At the PBEsol level, Mg2Hg4Te3Se3 in #1 shows a bulk elastic modulus of 44 GPa. At the HSE06 level, Zr2AlIn in #47 shows a mean atomic volume of 21 A^3/atom. According to PET-MAD-S 1.6+D3(BJ) (machine-learned potential), Mg6S5 in #12 has a lowest optical phonon frequency at Γ (imaginary shown as negative) of 102.1 cm⁻¹, an average lattice thermal conductivity at 300 K of 3.549 W/m-K and a Tr(κL)/3 at 300 K with zero isotopic mass variance of 3.585 W/m-K. According to PBEsol, BaMnNiSb2 in #22 has a mean atomic volume of 23 A^3/atom. At the PBEsol level, Sr2Mg2HfScAu4 in #21 (in the Sr2Mg2HfScPt4 lattice) (remark: without LO-TO splitting) shows a top zone-centre optical mode of 307 cm⁻¹. At the r²SCAN level, Co2NiCu3Sn6 in #148 (pressure: 8 GPa) shows a unit-cell parameter a of 6.802 Å, a lattice parameter c of 14.87 Å, a ρ_calc of 9.024 g cm⁻³, an average nearest-neighbor distance ⟨dNN⟩ of 2.504 Å, a minimum distance from Sn to its nearest neighbors of 2.532 Å and a maximum first-shell bond length around tin of 2.640 Å. At the HSE03 level, Sc2AgIn in P4/mmm (at 1 GPa) shows a mean density of states in a window of roughly ±0.2 eV centred on EF of 0.483 states/eV per atom and a mean magnitude of the group velocity on the Fermi surface of 4.680 10⁵ m/s. According to r²SCAN, cubic perovskite SrFeO3 in #221 (uniaxial [001] strain of +1.5%) has a magnetization M of 0.8 μB/atom. In experiments on unstrained SrFeO3 (Pm-3m), the saturation moment per atom is 0.7 μB (in a saturating field, 4 K, pulsed-field magnetization along [111]). At the MACE-MPA-0 (machine-learned potential) level, La2Co2SnSi in #99 shows a bulk elastic modulus of 58 GPa. According to r²SCAN, RbLuIn2I6 in #146 (remark: without LO-TO splitting) has a top zone-centre optical mode of 122 cm⁻¹. According to HISS+SOC, BaZnCuSi in #160 has a calculated bandgap of 0.0 eV. According to PBEsol, WO3 in Im-3 (remark: without LO-TO splitting) has a top zone-centre optical mode of 1021 cm⁻¹. At the r²SCAN level, Pb2SSe in R-3m shows a c33 of 80.27 GPa, a c44 of 45.74 GPa, a Poisson's ratio (Hill) of 0.264, a polycrystalline longitudinal elastic wave velocity vl of 3.509 km s⁻¹, a polycrystalline transverse sound velocity of 1.988 km s⁻¹ and a Debye temperature ΘD from the average sound velocity of 216.6 K. According to r²SCAN, HgZnSn2Sb4 in I-4 (at 4.5 GPa) has a mean atomic volume of 31 A^3/atom. According to r²SCAN, Ta2InAl in I-4m2 has a mean atomic volume of 18 A^3/atom. According to LDA, Rb2KInBr4 in #10 (remark: doubtful) has a directionally averaged hole effective mass (harmonic mean) of 1.752 m_e. At the LDA level, CdCuOS in P4/nmm (-0.75% biaxial strain in the (100) plane) shows a mean density of states in a window of roughly ±0.2 eV centred on EF of 0.298 states/eV per atom. At the r²SCAN level, Ta4GaGeC2 in #187 shows a ρ_calc of 13.04 g cm⁻³, an average nearest-neighbor distance ⟨dNN⟩ of 2.327 Å, a unit-cell parameter a of 3.187 Å, a lattice parameter c of 12.89 Å and a Ge-site bond length averaged over the 12 nearest neighbours of 2.940 Å. At the HSE06 level, α-MgSO4 shows a calculated minimum direct band gap of 7.963 eV. According to DSH, MgZnO2 in #115 (pressure: 4.5 GPa) has a calculated minimum direct band gap of 5.241 eV. In experiments on MgZnO2 (alloy, P63mc), the band gap is 4.5 eV (film). At the PBEsol level, HgAlGaSe2 in #12 (remark: doubtful) shows an average electron effective mass of 0.26 m_e. At the rSCAN level, CaLaPdGa in #216 (remark: doubtful: it includes the strain energy of another functional's geometry) shows a formation energy of -0.6 eV atom⁻¹. According to LDA, Mo2O3 in #167 has a mean density of states in a window of roughly ±0.4 eV centred on EF of 0.177 states/eV per atom. According to r²SCAN+D3(BJ), CN in #58 has a formation energy of 0.3 eV atom⁻¹. According to WC+SOC, HfAuZn in #187 has a mean density of states in a window of roughly ±0.2 eV centred on EF of 0.544 states/eV per atom and a mean magnitude of the group velocity on the Fermi surface of 5.544 10⁵ m/s. At the HSE06 level, Cu2InGaTe4 in I-42m (+1.5% biaxial strain in the (001) plane, other dimensions held) shows a calculated minimum direct band gap of 0.710 eV, an energy relative to the unstrained structure of 4.337 meV per atom and an average in-plane stress (σxx + σyy)/2 (tensile > 0) of 1.538 GPa. Measurements on Cu2InGaTe4 (alloy, I-42d) find a band gap of 1.27 eV (film, optical absorption). At the r²SCAN+D3(BJ) level, Cs4Sr4P2BiAs in #107 shows a mean atomic volume of 42 A^3/atom. According to HSE06, Ta4ZrNbC2N4 in #8 has a calculated bandgap of 0.0 eV. At the r²SCAN level, Ge2Si2C in #160 (+2.4% biaxial (0001) strain at constant perpendicular cell length) shows a mean density of states in a window of roughly ±0.2 eV centred on EF of 0.095 states/eV per atom, an energy relative to the unstrained structure of 13.61 meV per atom and an average in-plane stress (σxx + σyy)/2 (tensile > 0) of 4.994 GPa. At the PBEsol level, SrPtGe3 in #107 (pressure: 5 GPa) (remark: without LO-TO splitting) shows a top zone-centre optical mode of 252 cm⁻¹. At the PET-OMat-S (machine-learned potential) level, Mg2ZnN2 in #139 shows a formation energy of -0.5 eV atom⁻¹. According to LDA, antiperovskite Sr3SnO in #221 (remark: without LO-TO splitting) has a top zone-centre optical mode of 266 cm⁻¹.